{"compound": "TeO₂", "space_group": "Pnma", "method": "r2SCAN+rVV10", "volume [Å³/atom]": 14, "measured": "TeO2 (P41212): volume = 14.70 Å³/atom (diffraction)"}
{"compound": "Li₂PtGa₂", "space_group": "R3̄m", "method": "r2SCAN+rVV10", "volume [Å³/atom]": 14}
{"compound": "CoZrTa₃Se₄", "space_group": "Pbam", "method": "r²SCAN", "volume [Å³/atom]": 24}
{"compound": "Rb2PoO3", "space_group": "P-3", "method": "r²SCAN", "volume [Å³/atom]": 23}
{"compound": "BeTiO₃", "space_group": "R3c", "method": "r²SCAN", "volume [Å³/atom]": 9}
{"compound": "KPb2BiTe", "space_group": "R3m", "method": "r2SCAN+rVV10", "volume [Å³/atom]": 37}
{"compound": "ordered Hf₀.₅Ti₀.₅Cl₂", "space_group": "Pmn2₁", "method": "r2SCAN+D4", "volume [Å³/atom]": 21}
{"compound": "HgWO₄", "space_group": "P2/c", "method": "r2SCAN+rVV10", "volume [Å³/atom]": 13, "measured": "HgWO4 (C2/c): volume = 13.47 Å³/atom (295 K, diffraction)"}
{"compound": "BS", "space_group": "I4/m", "method": "r²SCAN", "volume [Å³/atom]": 14}
{"compound": "Hg₂MoO₄·H₂O", "space_group": "P1", "method": "r²SCAN", "volume [Å³/atom]": 17}
{"compound": "Pd₃TlPbS₂", "space_group": "R3̄m", "method": "r²SCAN", "volume [Å³/atom]": 21}
{"compound": "MgHgPb", "space_group": "P4mm", "method": "r²SCAN", "volume [Å³/atom]": 24}
{"compound": "CoAlSi", "space_group": "F4̄3m", "method": "r²SCAN", "volume [Å³/atom]": 14}
{"compound": "Ge₅Sb₂Se₈", "space_group": "Cm", "method": "rev-vdW-DF2", "volume [Å³/atom]": 24}
{"compound": "ordered Na₀.₅Li₁.₅SO₄", "space_group": "P3", "method": "r²SCAN", "volume [Å³/atom]": 11}
{"compound": "VCo", "space_group": "Pm-3m", "method": "r²SCAN", "volume [Å³/atom]": 12}
{"compound": "Tb₄Si₃O₁₂", "space_group": "I4̄3d", "method": "r²SCAN", "volume [Å³/atom]": 13}
{"compound": "AgI", "space_group": "P6₃mc", "method": "r2SCAN+rVV10", "volume [Å³/atom]": 32, "measured": "AgI (P6mm): volume = 34.45 Å³/atom (diffraction)"}
{"compound": "LiCoAl2", "space_group": "Fm-3m", "method": "r²SCAN", "volume [Å³/atom]": 12}
{"compound": "Li₂MgCl₄", "space_group": "Cmmm", "method": "r²SCAN", "volume [Å³/atom]": 20}
{"compound": "Zn₂P₂Se₆", "space_group": "P3̄1m", "method": "r2SCAN+rVV10", "volume [Å³/atom]": 23}
{"compound": "SrB₂S₄", "space_group": "Cc", "method": "LDA", "volume [Å³/atom]": 20, "measured": "SrB2S4 (R-3): volume = 21.93 Å³/atom (diffraction)"}
{"compound": "Li₃AlP₂", "space_group": "Ibam", "method": "r²SCAN", "volume [Å³/atom]": 16}
{"compound": "wurtzite-derived β-CuGaO₂", "method": "r²SCAN", "volume [Å³/atom]": 12, "measured": "volume = 11.90 Å³/atom (293 K, diffraction)"}